r2SCAN gives Pd$_{6}$CsB$_{2}$ in P$\bar{3}$1m a V/N of 21 Å³ per atom.
PBEsol gives Zr2Cu2Zn in P4/mbm a V/N of 16 Å³ per atom.
r²SCAN+rVV10 predicts that NaTlI in P4/nmm has a V/N of 33 Å³ per atom.
PBEsol gives GaPtTh in P$\bar{6}$2m a V/N of 21 Å³ per atom.
r2SCAN gives LiLa3O2N2 in Cm a V/N of 17 Å³ per atom.
r2SCAN predicts that NaCl3 in Pnma has a V/N of 24 Å³ per atom.
r2SCAN predicts that ZrHfN$_{2}$ in R$\bar{3}$m has a V/N of 12 Å³ per atom.
HSE06 gives GaAsO4 in I-4 a V/N of 17 Å³ per atom. As measured, GaAsO4 (P3121) has a volume of 13.61 Å³/atom (173 K, diffraction).
r²SCAN+rVV10 predicts that Pb2OF2 in C2/c has a V/N of 18 Å³ per atom. As measured, Pb2OF2 (P42/nmc) has a volume of 19.02 Å³/atom (diffraction).
r2SCAN predicts that Cd$_{6}$Ti$_{6}$O$_{20}$Te in P1 has a V/N of 12 Å³ per atom.
r²SCAN+rVV10 predicts that In$_{2}$PdMg$_{2}$ in I4/mmm has a V/N of 20 Å³ per atom.
r2SCAN predicts that Bi$_{2}$Pd$_{2}$Li$_{3}$ in R3m has a V/N of 19 Å³ per atom.